{"formula": "tungsten(IV) telluride", "sg": "R3m, #160", "case": "freestanding sheet, N = 3 layers", "xc": "LDA", "calculated lowest direct bandgap [eV]": 0.855}
{"formula": "gallium monosulfide", "sg": "R3̄m, #166", "case": "ε_biaxial = +2.4%, strain plane (0001)", "lab value": "GaS (3-layer polytype, R-3m): band gap 2.55 eV (film, room-temperature photoluminescence)", "xc": "r²SCAN+D4", "calculated widest gap in the density of states around E_F [eV]": 1.296, "calculated E_gap (HOMO-LUMO) [eV]": 1.296}
{"formula": "As₂In₃P", "sg": "Cm, #8", "xc": "PET-OMat-S (machine-learned potential)", "volume per atom [Å3/atom]": 28.5}
{"formula": "AuCd(112̄0)", "sg": "P6̄m2, #187", "case": "7.6 Å slab", "xc": "PBEsol", "workfunction [eV]": 4.46}
{"formula": "aluminium diboride(112̄0)", "sg": "P6/mmm, #191", "case": "12.0 Å slab", "xc": "RPBE", "remark": "doubtful: it includes the strain energy of another functional's geometry", "surface energy [J/m²]": 1.81}
{"formula": "hcp iridium", "case": "neutral point defect V_Ir, supercell size: 36 atoms", "xc": "r2SCAN", "mean outward NN displacement Δr around the defect [Å]": -0.045, "displacement d_max of the most displaced host atom [Å]": 0.055}
{"formula": "NaSbTe₂", "sg": "R3̄m, #166", "case": "neutral point defect Cuᵢ, 28-atom supercell, referenced to the pure elements", "xc": "MACE-MPA-0+D3(BJ) (machine-learned potential)", "formation energy E_f [eV]": 0.77}
{"formula": "As₂NaSn₂", "sg": "R3̄m, #166", "case": "point defect Ge_As, substituted fraction x = 1/14", "xc": "LDA", "remark": "doubtful: it includes the strain energy of another functional's geometry", "substitution energy E_sub [eV]": 0.99}
{"formula": "GeNiPdSi(001)", "sg": "P2₁/m, #11", "case": "6.0 Å slab", "xc": "r²SCAN+rVV10", "workfunction [eV]": 4.64}
{"formula": "CGeSi₄(010)", "sg": "Cm, #8", "case": "3.6 Å slab", "xc": "PET-MAD-S 1.6 (machine-learned potential)", "surface energy [J/m²]": 1.08}
{"formula": "bcc indium metal(001)", "case": "7.4 Å slab", "xc": "PBEsol", "remark": "doubtful", "D(E) averaged from about 0.2 eV below to about 0.2 eV above E_F [states/eV per atom]": 0.344}
{"formula": "SSeW", "sg": "R3m, #160", "case": "freestanding sheet, N = 3 layers", "lab value": "SSeW (alloy, P63/mmc): optical gap 1.77 eV (1 layer, micro-photoluminescence peak)", "xc": "LDA", "calculated lowest direct bandgap [eV]": 0.755}
{"formula": "CaCu₂O₃", "sg": "Pmmn, #59", "xc": "LDA", "remark": "doubtful: the average over energy may be far from the value at the Fermi level itself, and can even change the other way", "D(E) averaged from about 0.4 eV below to about 0.4 eV above E_F [states/eV per atom]": 0.294}
{"formula": "NiSc₆Te₂", "sg": "P31m, #157", "case": "point defect Br_Te, substituted fraction x = 1/6", "xc": "PBEsol", "D(E) averaged from about 0.4 eV below to about 0.4 eV above E_F [states/eV per atom]": 1.066}
{"formula": "WSiC2", "sg": "P3m1", "case": "neutral Si-on-W antisite (site 2 of 3), 48-atom cell, from the pure elements", "xc": "PET-MAD-S 1.6 (machine-learned potential)", "formation energy E_f [eV]": -0.66}
{"formula": "pyrite-type iridium ditelluride(001)", "case": "6.5 Å slab", "xc": "PET-OMat-S (machine-learned potential)", "surface energy [J/m²]": 0.38}
{"formula": "BiSb₇Te₁₂", "sg": "R3m, #160", "xc": "LDA", "Bi₂Te₃–Sb₂Te₃ mixing energy (R3̄m endmembers as reference) [meV atom⁻¹]": 0.974}
{"formula": "fluorite-type LuH2", "sg": "Fm-3m", "case": "neutral Lu vacancy, 24-atom cell", "xc": "TPSS", "D(E) averaged from about 0.4 eV below to about 0.4 eV above E_F [states/eV per atom]": 0.195}
{"formula": "S₂Se₂SnTi", "sg": "Pm, #6", "case": "freestanding sheet, N = 2 layers", "xc": "PBE+D3(BJ)", "energy of cleavage [J/m²]": 0.38}
{"formula": "ClCs₄GeI₁₁Sn", "sg": "Cm, #8", "xc": "r2SCAN", "remark": "doubtful: the gap is so narrow that the bands may be inverted", "directional harmonic mean hole mass ⟨1/m_h*⟩⁻¹ [m₀]": 0.942}
{"formula": "Cu₄Ga₃InO₈", "sg": "P2/m, #10", "case": "point defect Al_Ga (site 1 of 3), substituted fraction x = 1/6", "xc": "HSE03", "calculated widest gap in the density of states around E_F [eV]": 2.004, "calculated E_gap (HOMO-LUMO) [eV]": 2.004}
{"formula": "B3 aluminium antimonide", "lab value": "formation enthalpy -50.4 kJ/mol (298 K, tabulated standard enthalpy)", "xc": "PBEsol", "formation enthalpy [eV/atom]": -0.11}
{"formula": "CsCl-type IrLu", "case": "neutral point defect V_Ir, Ir-rich case, periodic cell with 32 atoms", "xc": "SevenNet-l3i5 (machine-learned potential)", "formation energy E_f [eV]": 1.25}
{"formula": "cadmium monosulfide", "sg": "R3m, #160", "case": "point defect N_S (site 3 of 7), with 14.3% nitrogen", "xc": "PBEsol", "total spin moment m_s of the cell [μ_B]": 0.954, "largest local spin magnetic moment μ_spin [μ_B]": 0.515}
{"formula": "ordered Cd₀.₅Zn₀.₅Te(110)", "sg": "I4̄2d, #122", "case": "6.7 Å slab", "xc": "PBEsol", "surface energy [J/m²]": 0.33}
{"formula": "Al₂CoPtRu₂(110)", "sg": "P4mm, #99", "case": "6.2 Å slab", "xc": "r2SCAN", "remark": "doubtful: it includes the strain energy of another functional's geometry", "surface energy [J/m²]": 2.07}
{"formula": "GeSiTa", "sg": "I4mm, #107", "xc": "PBE", "volume per atom [Å3/atom]": 15.6}
{"formula": "epsilon-indium(II) selenide", "sg": "P6̄m2, #187", "case": "freestanding sheet, 1L", "xc": "LDA", "remark": "doubtful: it includes the strain energy of another functional's geometry", "formation enthalpy [eV/atom]": -0.43}
{"formula": "CuKNa₄Sb₂", "sg": "R3̄m, #166", "case": "point defect Te_Sb, substituted fraction x = 1/8", "xc": "PBEsol", "a-axis lattice constant [Å]": 5.296, "c-axis length [Å]": 27.82, "avg. dopant–NN distance [Å]": 2.460, "relative change in volume per atom [%]": 0.903}
{"formula": "Ge₂N₂O", "sg": "Cmc2₁, #36", "xc": "LDA", "remark": "doubtful: it includes the strain energy of another functional's geometry", "formation enthalpy [eV/atom]": -0.78}
{"formula": "ordered Ge₀.₅Si₀.₅O₂", "sg": "C2, #5", "case": "neutral point defect Fᵢ, 36-atom supercell, referenced to the pure elements", "xc": "SevenNet-l3i5 (machine-learned potential)", "formation energy E_f [eV]": -0.63}
{"formula": "N₄OSTi₄", "sg": "Cm, #8", "xc": "PBEsol", "remark": "doubtful: it includes the strain energy of another functional's geometry", "formation enthalpy [eV/atom]": -1.55}